Computed values

tausonite (O<sub>3</sub>SrTi), Ta substituting for Ti, 1 in 8 by GGA-PBEsol => unit-cell parameter a 3.914 Å, average nearest-neighbor distance at the 6-coordinate dopant site 1.965 Å, change in cell volume per atom 1.415 %
Mg3ZnO4 [R-3m], (11-20) surface, 4.5 Å film by SevenNet-0 (machine-learned potential) => surface formation energy 2.13 J/m^2
AsNbSi(100) surface [No. 129], 6.9 Å film by GGA-PBEsol => E<sub>vac</sub> − E<sub>F</sub> 4.54 eV
beta-TaNO [P21/c], (001) surface, 5.2 Å film by PBE0@PBE => calculated E<sub>g</sub>^dir 3.860 eV [experiment: bulk TaNO (P21/c): smallest direct gap = 2.67 eV (powder, optical)]
BiCuSeTe(010) surface [No. 26], 13.1 Å film by PW91 => calculated bandgap 0.16 eV
Co<sub>4</sub>Mo<sub>5</sub>Si<sub>6</sub>Ti [No. 38] by GGA-PBE => ρ<sub>calc</sub> 7.337 g/cm3, avg. NN distance r<sub>NN</sub> 2.337 Å, unit-cell parameter a 12.11 Å, b 3.555 Å, lattice constant c 9.796 Å, avg. distance from Ti to its 15 NNs 2.899 Å
AgNa<sub>3</sub>O<sub>2</sub> [No. 72], Mg substituting for Na (site 2 of 2), 1 in 12 by r²SCAN => unit-cell parameter a 5.470 Å, b 10.85 Å, lattice constant c 5.855 Å, average nearest-neighbor distance at the 4-coordinate dopant site 2.075 Å, change in cell volume per atom 0.301 %
3R-MoS<sub>2</sub> [No. 160], two-dimensional crystal, 1 layer by HSE06@PBE (remark: doubtful: the step to a band edge, which was taken from another method's bands, may not hold here) => CBM depth below vacuum 3.67 eV [experiment: MoS2 (P63/mmc): electron affinity = 4 eV]
SnSSe [P2/m], I substituting for Se, 1 in 8 by r2SCAN+rVV10 (remark: doubtful: it includes the strain energy of another functional's geometry) => substitution energy E<sub>sub</sub> 0.21 eV
CuPt-ordered AsIn<sub>2</sub>Sb(11-20) surface [No. 160], 4.5 Å film by GGA-PBEsol => surface formation energy 0.39 J/m^2
Ba<sub>2</sub>HfO<sub>9</sub>SrTi<sub>2</sub> [No. 156] by HSEsol (remark: doubtful: it includes the strain energy of another functional's geometry) => ΔH<sub>mix</sub> relative to Ba<sub>3</sub>HfTi<sub>2</sub>O<sub>9</sub> (P-3m1) and Sr<sub>3</sub>HfTi<sub>2</sub>O<sub>9</sub> (P-3m1) 3.756 meV atom⁻¹
Al2AsSb [P3m1], neutral As vacancy (site 2 of 3), 48-atom cell, from the pure elements by PBEsol+D3(BJ) (remark: doubtful: it includes the strain energy of another functional's geometry) => energy of formation 3.38 eV